Computed values

[HSE06] rutile (TiO2), Sn at the Ti position, site fraction 1/8: calculated largest spacing between adjacent energy levels near the Fermi level = 3.503 eV, calculated ε(lowest unoccupied) − ε(highest occupied) = 3.503 eV [expt.: undoped TiO2 (P42/mnm): band gap = 2.98 eV (powder, diffuse reflectance)]
[LDA] Pt2S3Se, sheet: calculated largest spacing between adjacent energy levels near the Fermi level = 1.531 eV, calculated ε(lowest unoccupied) − ε(highest occupied) = 1.531 eV
[HSE06] TiGeO4 in No. 47, N at the O position (next to 3 Ge), x_N = 6.25%: calculated largest spacing between adjacent energy levels near the Fermi level = 3.016 eV, calculated ε(lowest unoccupied) − ε(highest occupied) = 3.016 eV, net spin magnetization integrated over the cell = 1 μB, maximum spin magnetic moment on a single atom = 0.750 μB
[PBEsol+U] HfTi2GeO8 in No. 6, neutral native Ge interstitial, 24 atoms per supercell: calculated largest spacing between adjacent energy levels near the Fermi level = 2.057 eV, calculated ε(lowest unoccupied) − ε(highest occupied) = 2.057 eV
[ωB97X] Ba2GeSe4 in P21/m, Fe substituting for Ge, 1 in 4 (remark: doubtful): calculated largest spacing between adjacent energy levels near the Fermi level = 5.712 eV, calculated ε(lowest unoccupied) − ε(highest occupied) = 5.712 eV
[GGA-PBEsol] ordered Ba0.5Sr0.5Te in No. 123, neutral vacancy on the Te sublattice (next to 2 Ba and 4 Sr), 32 atoms per supercell: calculated largest spacing between adjacent energy levels near the Fermi level = 1.411 eV, calculated ε(lowest unoccupied) − ε(highest occupied) = 0.000 eV
[LDA] In3AlP3As in No. 8, neutral vacancy on the As sublattice (site 2 of 2), 32 atoms per supercell: calculated largest spacing between adjacent energy levels near the Fermi level = 0.351 eV, calculated ε(lowest unoccupied) − ε(highest occupied) = 0.000 eV
[HSE06] scheelite LaNbO4: calculated largest spacing between adjacent energy levels near the Fermi level = 5.883 eV, calculated ε(lowest unoccupied) − ε(highest occupied) = 5.883 eV [expt.: LaNbO4 (C2/c): optical gap = 4.35 eV (from a fit that allows for excitons, at an unstated temperature, by diffuse reflectance, on a powder)]
[HSE06] BaZrO3 in I4/mcm, C substituting for O (6-fold site), 1 in 24: calculated largest spacing between adjacent energy levels near the Fermi level = 2.194 eV, calculated ε(lowest unoccupied) − ε(highest occupied) = 2.194 eV, net spin magnetization integrated over the cell = 2 μB, maximum spin magnetic moment on a single atom = 1.162 μB [expt.: undoped BaZrO3 (cubic perovskite, Pm-3m): band gap = 5.33 eV]
[r²SCAN] K3BAs2 in C2/c, Te substituting for As, 1 in 8: calculated largest spacing between adjacent energy levels near the Fermi level = 0.788 eV, calculated ε(lowest unoccupied) − ε(highest occupied) = 0.788 eV
[evGW0@r²SCAN] CuAl3As2Se2 in No. 115, P at the As position, site fraction 1/8: calculated largest spacing between adjacent energy levels near the Fermi level = 1.571 eV, calculated ε(lowest unoccupied) − ε(highest occupied) = 1.571 eV
[DD-PBE0] Gd2Si2O7 in No. 12: calculated largest spacing between adjacent energy levels near the Fermi level = 7.500 eV, calculated ε(lowest unoccupied) − ε(highest occupied) = 7.500 eV, maximum spin magnetic moment on a single atom = 6.934 μB
[HSE06] Rb2MnHgCl6 in No. 139, Br at the Cl position, site fraction 1/18 (remark: not the ground state): calculated largest spacing between adjacent energy levels near the Fermi level = 1.559 eV, calculated ε(lowest unoccupied) − ε(highest occupied) = 1.559 eV, net spin magnetization integrated over the cell = 15 μB, maximum spin magnetic moment on a single atom = 4.584 μB
[HSE06] Ba2PbB6O12 in R-3, Sr substituting for Ba, 1 in 4: calculated largest spacing between adjacent energy levels near the Fermi level = 5.368 eV, calculated ε(lowest unoccupied) − ε(highest occupied) = 5.368 eV
[HSE06] fergusonite LuNbO4, Pd at the Lu position, site fraction 1/4: calculated largest spacing between adjacent energy levels near the Fermi level = 2.182 eV, calculated ε(lowest unoccupied) − ε(highest occupied) = 2.182 eV, net spin magnetization integrated over the cell = 1 μB, maximum spin magnetic moment on a single atom = 0.623 μB
[DD-r²SCANH] MgCdZn4S6 in No. 146, neutral vacancy on the S sublattice (next to 1 Cd, 1 Mg and 2 Zn), 48 atoms per supercell: calculated largest spacing between adjacent energy levels near the Fermi level = 3.791 eV, calculated ε(lowest unoccupied) − ε(highest occupied) = 3.791 eV
[TPSSh] LaScTl2Se4 in No. 10: calculated largest spacing between adjacent energy levels near the Fermi level = 1.475 eV, calculated ε(lowest unoccupied) − ε(highest occupied) = 1.475 eV
[HSE06] SnS2 in I41/amd, Rh substituting for Sn, 1 in 8: calculated largest spacing between adjacent energy levels near the Fermi level = 1.421 eV, calculated ε(lowest unoccupied) − ε(highest occupied) = 0.000 eV, net spin magnetization integrated over the cell = 1 μB, maximum spin magnetic moment on a single atom = 0.131 μB [expt.: undoped SnS2 (P-3m1): band gap = 2.28 eV (single crystal, 300 K, indirect, XPS and IPES)]
[rev-vdW-DF2] InGa4AlP6 in No. 5, Hg at the Ga position (site 1 of 4), site fraction 1/12: calculated largest spacing between adjacent energy levels near the Fermi level = 1.142 eV, calculated ε(lowest unoccupied) − ε(highest occupied) = 0.000 eV
[AM05] K6Pt3Ge2C16N18 in No. 1, dopants far apart (remark: doubtful): calculated largest spacing between adjacent energy levels near the Fermi level = 0.910 eV
[HSE06] K2LaO6I in No. 225: calculated largest spacing between adjacent energy levels near the Fermi level = 4.333 eV, calculated ε(lowest unoccupied) − ε(highest occupied) = 4.333 eV
[MS0] Y3RuO7 in No. 20, Ir at the Ru position, site fraction 1/4 (remark: not the ground state): calculated largest spacing between adjacent energy levels near the Fermi level = 0.218 eV, calculated ε(lowest unoccupied) − ε(highest occupied) = 0.218 eV
[HSE06] Sr2ZnTeO6 in No. 12, F at the O position (5-fold site), site fraction 1/24: calculated largest spacing between adjacent energy levels near the Fermi level = 2.563 eV, calculated ε(lowest unoccupied) − ε(highest occupied) = 0.000 eV [expt.: undoped Sr2ZnTeO6 (C2/m): band gap = 4.14 eV (powder, 298 K, diffuse reflectance)]
[optB88-vdW] ordered Si0.5Ge0.5 in No. 2: calculated largest spacing between adjacent energy levels near the Fermi level = 0.594 eV, calculated ε(lowest unoccupied) − ε(highest occupied) = 0.594 eV [expt.: Si0.5Ge0.5 (alloy, amorphous): optical gap = 1.45 eV (film, hydrogenated a-Si,Ge:H, about 50 at.% Ge, glow discharge, Tauc plot)]